LuHBr2 in P63/mmc was studied in LDA+U, where its volume equals 19.6 Å³/atom. In<sub>4</sub>GaAsSb<sub>4</sub> in Imm2 ((001)-plane biaxial strain: +2.4%) was studied in optPBE-vdW, where its volume equals 35.0 Å³/atom. Within PBEsol, MgCu<sub>2</sub>SnS<sub>4</sub> in P-42m is found to have a volume of 20.2 Å³/atom. Within PET-OMat-S (machine-learned potential), YCu<sub>3</sub>Al<sub>2</sub> in P6/mmm is found to have a volume of 16.0 Å³/atom. AuCu<sub>5</sub> in P4/mmm was studied in EAM (force field), where its volume equals 12.9 Å³/atom. Ti2WAl5 in Pmmm was studied in r2SCAN, where its volume equals 15.5 Å³/atom. NbMo in Pm-3m was studied in LDA, where its volume equals 15.9 Å³/atom. SnZn<sub>3</sub>Se<sub>3</sub>Te in R3m was studied in r2SCAN, where its volume equals 27.4 Å³/atom. Within r2SCAN, RuW<sub>2</sub>N<sub>3</sub> in R32 is found to have a volume of 10.1 Å³/atom. Within PET-MAD-S 1.6 (machine-learned potential), Hf2ZrS6 in Cm is found to have a volume of 22.7 Å³/atom. Cu<sub>3</sub>Ni in R-3m was studied in HSE06, where its volume equals 11.6 Å³/atom. Within r2SCAN, α-TiAu is found to have a volume of 16.9 Å³/atom. In experiments on TiAu (Pm-3m), the volume is 17.23 Å³/atom (diffraction). hexagonal ZrO in P-62m was studied in TM, where its volume equals 12.9 Å³/atom. In the lab, ZrO (Fm-3m) shows a volume of 12.33 Å³/atom (diffraction). Within AM05, Ti<sub>2</sub>Ag in I4/mmm is found to have a volume of 16.6 Å³/atom. Within PET-MAD-S 1.6 (machine-learned potential), Zn2NF in I41/amd is found to have a volume of 11.0 Å³/atom. Na<sub>2</sub>MnSnBr<sub>6</sub> in R3 was studied in PBEsol, where its volume equals 29.1 Å³/atom.